Calculated properties

BiIn3O6 [R3], molybdenum substitutional on indium (Mo_In) (site 1 of 3), site fraction 1/9
functional: GGA-PBEsol
a-axis lattice constant: 5.651 angstrom
lattice parameter c: 14.60 angstrom
doped-site bond distance d_avg, averaged over the 6 nearest neighbours: 2.093 angstrom
lattice volume change on a per-atom basis: -1.004 %

monoclinic LaTaO4
functional: GGA-PBE
a-axis lattice constant: 7.749 angstrom
unit-cell edge length b: 5.580 angstrom
lattice parameter c: 7.863 angstrom
β angle of the conventional unit cell: 101.1 °
expt.: a = 7.701, b = 5.561 Å (monoclinic P21/c, ceramic, powder XRD, on the paper's own axes)

Th2N2Se [I4/mmm], bromine substitutional on selenium (Br_Se), site fraction 1/5
functional: GGA-PBEsol
a-axis lattice constant: 3.990 angstrom
lattice parameter c: 12.52 angstrom
doped-site bond distance d_avg, averaged over the 22 nearest neighbours: 3.705 angstrom
lattice volume change on a per-atom basis: 0.557 %

CrGeTe2 [P-3m1]
functional: GGA-PBE
a-axis lattice constant: 4.161 angstrom
lattice parameter c: 6.795 angstrom
volumetric mass density: 6.189 g cm⁻³
mean NN distance: 2.900 angstrom
minimum nearest-neighbour distance: 2.855 angstrom

rutile CrO2 [P4_2/mnm], indium substitutional on chromium (In_Cr), site fraction 1/8
functional: GGA-PBEsol
a-axis lattice constant: 4.454 angstrom
lattice parameter c: 2.925 angstrom
doped-site bond distance d_avg, averaged over the 6 nearest neighbours: 2.088 angstrom
lattice volume change on a per-atom basis: 4.037 %

GaAl3P3As [R3m]
functional: LDA
a-axis lattice constant: 3.876 angstrom
lattice parameter c: 37.99 angstrom

ordered BaCuP0.5Sb0.5 [P-6m2], tin substitutional on antimony (Sn_Sb), site fraction 1/4
functional: GGA-PBEsol
a-axis lattice constant: 4.351 angstrom
lattice parameter c: 9.416 angstrom
doped-site bond distance d_avg, averaged over the 3 nearest neighbours: 2.516 angstrom
lattice volume change on a per-atom basis: 0.477 %

PdNi3 [Pmmm]
functional: GGA-PBEsol
a-axis lattice constant: 2.574 angstrom
unit-cell edge length b: 3.487 angstrom
lattice parameter c: 5.136 angstrom
volumetric mass density: 10.18 g cm⁻³
mean NN distance: 2.457 angstrom
minimum nearest-neighbour distance: 2.393 angstrom

ordered Sn0.25Si0.25Ge0.5 [Pmm2], arsenic substitutional on germanium (As_Ge) (site 4 of 6), dopant: As, 16.7%
functional: r²SCAN
a-axis lattice constant: 4.194 angstrom
unit-cell edge length b: 4.204 angstrom
lattice parameter c: 17.23 angstrom
doped-site bond distance d_avg, averaged over the 4 nearest neighbours: 2.498 angstrom
lattice volume change on a per-atom basis: 1.526 %

TaW [Cmmm]
functional: GGA-PBE
a-axis lattice constant: 3.239 angstrom
unit-cell edge length b: 4.613 angstrom
lattice parameter c: 4.557 angstrom
volumetric mass density: 17.79 g cm⁻³
mean NN distance: 2.795 angstrom
minimum nearest-neighbour distance: 2.795 angstrom

ordered MgCl1.5Br0.5 [P-6m2]
functional: GGA-PBEsol
a-axis lattice constant: 4.324 angstrom
lattice parameter c: 9.826 angstrom
volumetric mass density: 2.452 g cm⁻³
mean NN distance: 2.443 angstrom
minimum nearest-neighbour distance: 2.377 angstrom

Ta2Mo2CN [I-4m2]
functional: GGA-PBEsol
a-axis lattice constant: 4.334 angstrom
lattice parameter c: 8.026 angstrom
volumetric mass density: 12.77 g cm⁻³
mean NN distance: 2.092 angstrom
minimum nearest-neighbour distance: 2.091 angstrom

RuNiSi2 [P21]
functional: GGA-PBEsol
a-axis lattice constant: 4.559 angstrom
unit-cell edge length b: 4.602 angstrom
lattice parameter c: 4.560 angstrom
volumetric mass density: 7.495 g cm⁻³
mean NN distance: 2.368 angstrom
β angle of the conventional unit cell: 90.03 °

ordered In0.25Al0.75As0.25Sb0.75 [R3m]
functional: r²SCAN
a-axis lattice constant: 4.348 angstrom
lattice parameter c: 42.73 angstrom

K3B2Ta3O12 [P-62m], substitutional zinc impurity at the boron site, sublattice concentration 1/4
functional: GGA-PBEsol
a-axis lattice constant: 8.898 angstrom
lattice parameter c: 3.926 angstrom
doped-site bond distance d_avg, averaged over the 3 nearest neighbours: 1.815 angstrom
lattice volume change on a per-atom basis: 2.650 %

WMo2S3Se3 [Cm]
functional: PBE+D3(BJ)
a-axis lattice constant: 12.46 angstrom
unit-cell edge length b: 3.217 angstrom
lattice parameter c: 9.653 angstrom
volumetric mass density: 7.102 g cm⁻³
mean NN distance: 2.444 angstrom
β angle of the conventional unit cell: 121.1 °